| formula | space group | system | measured | theory | remark | result |
|---|---|---|---|---|---|---|
| stishovite (silicon(IV) oxide) | - | - | optical gap = 8.75 eV (single crystal, 290 K, optical absorption threshold) | B3LYP | - | theoretical smallest direct gap 7.448 eV |
| hexagonal Na6PBi | P-6m2 | - | - | PBEsol | without LO-TO splitting | top optical phonon 215 cm⁻¹ |
| hexagonal ordered In0.5Ga0.5Se | P-6m2 | - | - | LDA | - | energy of formation -0.5 eV per atom |
| monoclinic ordered Ta0.25Nb1.75CN | C2 | biaxial ε∥ = +0.8%, (001) plane | - | r2SCAN | - | density of states within about 0.4 eV of the Fermi level 0.521 states/eV per atom; energy relative to the unstrained cell 2.280 meV/atom; mean in-plane stress, positive in tension 4.170 GPa |
| orthorhombic La2CdSn | Amm2 | - | - | PBE | - | volume 32 Å³ per atom |
| full-Heusler Co2MnGa | - | under 12 GPa | Co2MnGa (cubic Heusler, Fm-3m) at ambient pressure: saturation moment per atom = 1.01 μB | PBE | - | net moment 1.0 μB per atom |
| cubic W3Ni | Pm-3m | - | - | PBE | doubtful: it includes the strain energy of another functional's geometry | energy of formation 0.2 eV per atom |
| rhombohedral ScBiMn2O6 | R3 | - | - | RPBE | - | largest spin moment on one atom 3.895 μB |
| CuGeAs | F-43m | - | - | PBE | - | lowest optical phonon at the zone centre (negative if imaginary) 86.36 cm⁻¹ |
| cubic Co2Al3Sn | Fd-3m | - | - | PBE | - | energy of formation -0.2 eV per atom |
| MgCdZnO3 | P3m1 | +1.5% uniaxial strain along [0001] | - | PBE+D3 | - | theoretical band gap 0.5 eV |
| trigonal HfSe2 (hafnium(IV) selenide) | P-3m1 | under 2 GPa | - | PBE+D3(BJ) | - | volume 23 Å³ per atom |
| CoTe2 (cobalt ditelluride) | - | 2D sheet | - | MS2 | - | theoretical band gap 0.0 eV |
| rhombohedral MgSiAs2 (magnesium silicon arsenide) | R-3m | - | - | PBE | - | density of states within about 0.2 eV of the Fermi level 0.428 states/eV per atom; mean Fermi velocity 6.365 10⁵ m/s |
| tetragonal Na2Hg | I4/mcm | - | - | MACE-MPA-0 (machine-learned potential) | - | volume 31 Å³ per atom |
| orthorhombic SrNiOS | Pmmm | - | - | PBE | - | volume 18 Å³ per atom |
| orthorhombic ordered Pd2Ge0.75Si0.25 | Pmm2 | - | - | WC | doubtful: it includes the strain energy of another functional's geometry | energy of formation -0.4 eV per atom |
| face-centered cubic iridium | - | under 10 GPa | - | PBEsol | - | density of states within about 0.2 eV of the Fermi level 0.859 states/eV per atom; mean Fermi velocity 8.284 10⁵ m/s |
| Li2PbMgP2O8 | P-3 | - | - | PBE | - | theoretical band gap 4.9 eV |
| Sc2InN3 | Immm | -2.4% biaxial strain in the (001) plane | - | HSE06 | - | theoretical smallest direct gap 2.694 eV |
| Cd4S2SeTe | P4mm | - | - | optB88-vdW | - | lowest optical phonon at the zone centre (negative if imaginary) 23.89 cm⁻¹ |
| CdHgTe2 | P-6m2 | - | - | PBE | - | volume 36 Å³ per atom |
| hexagonal ZrBr3 (zirconium(III) bromide) | P6_3/mcm | - | - | r²SCAN+D3(BJ) | - | volume 31 Å³ per atom |
| monoclinic ordered Mg0.5Cd0.5SnO3 | Cm | uniaxial strain ∥ [100]: -3%, transverse dimensions constant | - | PBE | - | energy relative to the unstrained cell 5.686 meV/atom; uniaxial stress, positive in tension -4.106 GPa |